Simulation summary

We ran PBE+U on MnCrF5 (space group C2/c) and found that its volume per atom is 13.7 Å³ per atom. Experimentally, MnCrF5 (C2/c) has a volume of 12.86 Å³/atom (diffraction).
We ran DFT (PBEsol) on trigonal Ni2Pd (space group P-3m1) (remark: doubtful) and found that its volume per atom is 12.0 Å³ per atom.
When VZr (space group Pm-3m) is calculated with DFT (PBE), the mean density of states in a window of roughly ±0.4 eV centred on EF is 1.135 states/eV per atom and the maximum atom-resolved spin moment is 2.653 μB.
When Ga3Al3N5P (space group P3m1) is calculated with SCAN, the mean density of states in a window of roughly ±0.4 eV centred on EF is 0.043 states/eV per atom.